O3 Se1 Sn2 in R-3m, #166
functional: LDA
remark: doubtful: it includes the strain energy of another functional's geometry
formation energy: -1.41 eV/atom

ordered In<sub>0.5</sub>Ga<sub>0.5</sub>As<sub>0.5</sub>Sb<sub>0.5</sub> in R3m, #160, under biaxial strain of -2% in the (0001) plane
functional: LDA
volume: 27.1 Å³/atom

Al8 Lu1 V4 in I4/mmm, #139
functional: PBE
largest spin moment on one atom: 0.000 μB

Ni1 Pt1 Si2 in Pmn2<sub>1</sub>, #31, under biaxial strain of +4.5% in the (010) plane
functional: PBEsol
longest distance from Si to its first shell of neighbours: 2.838 Å
strain normal to the (010) plane: -4.188 %

Al3 Sn1 in P6<sub>3</sub>/mmc, #194
functional: PET-OMAD-S (machine-learned potential)
elastic constant C44: 4.88 GPa
Poisson's ratio (Hill average): 0.440
longitudinal speed of sound in a polycrystal: 4.114 km/s
transverse speed of sound in a polycrystal: 1.344 km/s
elastic Debye temperature: 170.9 K

ordered Sn<sub>0.5</sub>Si<sub>0.5</sub>O<sub>2</sub> in F-43m, #216, constrained to the GeSiO<sub>4</sub> lattice
functional: PBEsol+U
electron effective mass: 0.59 m_e

O6 Sn1 Sr2 Zr1 in Pmm2, #25
functional: PBEsol
electron effective mass: 0.32 m_e

eta-Hf3N2 in R-3m, -1% biaxial strain in the (0001) plane
functional: rev-vdW-DF2
volume: 13.6 Å³/atom

Co1 Mn2 Pt1 in P4/mmm, #123
functional: r2SCAN
magnetic moment: 2.28 μB/atom

Au1 In1 Sn1 in Amm2, #38, ε_[001] = -2%, uniaxial
functional: r2SCAN
lattice constant a: 4.759 Å
lattice constant b: 9.355 Å
lattice constant c: 13.12 Å
density: 9.787 g/cm³
mean distance to the nearest neighbour: 2.848 Å
shortest distance from Au to its first shell of neighbours: 2.833 Å

Ga8 Ni4 Y1 in I4/mmm, #139
functional: PBE
formation energy: -0.43 eV/atom

B31 NiSi
functional: PBEsol
density of states within about 0.2 eV of the Fermi level: 0.240 states/eV per atom

Cu7 In1 O4 in C2/m, #12
functional: PBEsol
lattice constant a: 6.283 Å
lattice constant b: 5.912 Å
lattice constant c: 9.130 Å
density: 6.221 g/cm³
mean distance to the nearest neighbour: 1.877 Å
β of the conventional cell: 101.0 °

Ag1 Nb1 in P4/nmm, #129, under biaxial strain of -1% in the (001) plane
functional: r2SCAN
volume: 17.7 Å³/atom

ordered In<sub>0.75</sub>Al<sub>0.25</sub>P<sub>0.5</sub>As<sub>0.5</sub> in Pmm2, #25, under biaxial strain of -3% in the (001) plane
functional: PBE
calculated smallest direct gap: 0.402 eV

ordered Mg<sub>0.2</sub>Cd<sub>0.8</sub>Se<sub>0.4</sub>Te<sub>0.6</sub> in I-4m2, #119, ε_[110] = -0.75%, uniaxial
functional: PBEsol
hole mass (harmonic mean over directions): 0.220 m_e
energy relative to the unstrained cell: 0.159 meV/atom
uniaxial stress, positive in tension: -0.190 GPa

Bi2 Ge1 Sb2 Te7 in P-3m1, #164
functional: LDA (VWN)
remark: doubtful: the gap is so narrow that the bands may be inverted
hole mass (harmonic mean over directions): 0.063 m_e

Fe3 La1 Si2 in P6/mmm, #191
functional: PET-OMat-S (machine-learned potential)
remark: not the ground state
volume: 14.8 Å³/atom

bcc Pt
functional: revPBE
remark: doubtful
energy relative to the fcc structure: 81.09 meV/atom

La2NiZnSe6 in R-3
functional: PBE
calculated band gap: 0.00 eV

Co1 Ge1 Ni1 Si1 in P2<sub>1</sub>, #4
functional: PW91
density of states at the Fermi level: 0.486 states/eV per atom

Ba1 Cl1 I1 in F-43m, #216
functional: PBEsol
remark: without LO-TO splitting
highest zone-center phonon: 109 cm-1

β-Ge<sub>3</sub>N<sub>4</sub>, under biaxial strain of +1% in the (0001) plane
functional: PBE
remark: without LO-TO splitting
highest zone-center phonon: 850 cm-1
experiment: unstrained Ge3N4 (Fd-3m): highest zone-centre phonon 856 cm⁻¹ (powder, Raman spectroscopy)

Mg3 O4 Sn1 in C2/m, #12
functional: MACE-MPA-0 (machine-learned potential)
formation energy: -2.22 eV/atom